intermetallic HfAu(110) surface (P4/nmm, tetragonal) by DFT-PBE => vacuum work function 4.4 eV
Sc2BBr2 (R-3m, rhombohedral) by rev-vdW-DF2 => mass per unit volume 4.14 g/cm³, energy above the convex hull of competing phases 178 meV atom⁻¹, total density of states (TDOS) at E_F 0.37 per eV per atom
Li2PtSb (lithium platinum antimonide) (F-43m, cubic), (111)-oriented surface by DFT-r2SCAN => γ_surf 0.6 J/m²
Si:B ([B] = 10^18 cm⁻³) grown at 650 °C by VASP (PBEsol with hybrid band edges) (remark: an upper limit) => log10 of the number of compensating elementary charges per cm³ 12
Cs2YbI2F2 (I4/mmm), (101) surface by r2SCAN+rVV10 (remark: perhaps lowered by a distortion) => γ_surf 0.3 J/m²
intermetallic ZnAl (P4/mmm, tetragonal) by DFT-r2SCAN => mass per unit volume 5.05 g/cm³, energy above the convex hull of competing phases 25 meV atom⁻¹, cohesive energy (E_coh) 2.51 eV per atom, total density of states (TDOS) at E_F 0.31 per eV per atom
intermetallic Er2Pt (Pnma, orthorhombic) by DFT-r2SCAN => mean atomic volume 24 Å3/atom [expt.: volume = 23.92 Å³/atom (diffraction)]
CaHfN2 (calcium hafnium nitride) (R-3m, rhombohedral) by DFT-r2SCAN => magnetization M 0.0 Bohr magnetons per atom
SnSe2 (P-3c1) by optB86b-vdW => mean atomic volume 28 Å3/atom [expt.: SnSe2 (P-3m1): volume = 25.74 Å³/atom (diffraction)]
LiBiO2 (lithium bismuth oxide) (P4/nmm, tetragonal) by r2SCAN+rVV10 => magnetization M 0.0 Bohr magnetons per atom
F|Si1Ge1Si1|H at +0.5% strain with 25×10¹² holes per cm² by Quantum ESPRESSO (PBE, charged gate) => Stark shift ΔE_g -15 meV, V_g -3.88 V, gate-stack CET 1.81 nm
Cs3Sc2Br9 (cesium scandium bromide) (P63/mmc, hexagonal) by DD-r2SCANH with spin-orbit coupling => DD-r2SCANH minimum direct gap minus fundamental gap 0.00 eV
Cu4Zn2Sc2S7 (copper zinc scandium sulfide) (R3m, rhombohedral) by DFT-PBEsol => formation energy -0.9 eV per atom
Hf2SnN MAX phase (P63/mmc, hexagonal) by DFT-r2SCAN => mass per unit volume 12.24 g/cm³, energy above the convex hull of competing phases 65 meV atom⁻¹, cohesive energy (E_coh) 6.28 eV per atom, total density of states (TDOS) at E_F 0.37 per eV per atom
CuI (dopant: Zn, doping density: 10^16.5/cm³, growth: 350 °C at anion share 0.75) by HSE (33% exact exchange) defect energies in mass action => base-10 logarithm of the hole concentration per cm³ 20.12
GaAs (dopant: Zn, doping density: 10^17.2/cm³, growth: 550 °C at anion share 0.3) by HSE (33% exact exchange) defect energies in mass action (remark: an upper limit) => log10 of the number of compensating elementary charges per cm³ 12
Ti3Sn2C2 (titanium tin carbide) (P-3m1, trigonal) by DFT-PBE => magnetization M 0.0 Bohr magnetons per atom
intermetallic BaLuPt2 (P21/m, monoclinic) by DFT-r2SCAN => mass per unit volume 11.72 g/cm³, energy above the convex hull of competing phases 45 meV atom⁻¹, cohesive energy (E_coh) 5.52 eV per atom, total density of states (TDOS) at E_F 0.46 per eV per atom
DyMgCoNi3 (R3m), (10-11) surface by RPBE => adsorption energy of intact N2 (RPBE) -0.80 eV
RbTa2PS2(0001) surface (P63/mmc, hexagonal), alternative slab cut by r2SCAN+rVV10 => γ_surf 1.4 J/m²
intermetallic Ta2NbPb (P4/nmm, tetragonal) by r2SCAN+rVV10 => mean atomic volume 21 Å3/atom
Nb2MoO6(SeO3)(SeO4) (C2, monoclinic) by HSE06+D3 => calculated E_g 4.1 eV
Hf2Br6Cl (P-1, triclinic) by DFT-HSE06 => calculated E_g 1.2 eV
MoSe2 (dopant: Nb, doping density: 10^20.7/cm³, growth: 900 °C at anion share 0.65) by VASP (PBEsol) (remark: in holes, at the solubility limit) => base-10 logarithm of the doping limit per cm³ 21.04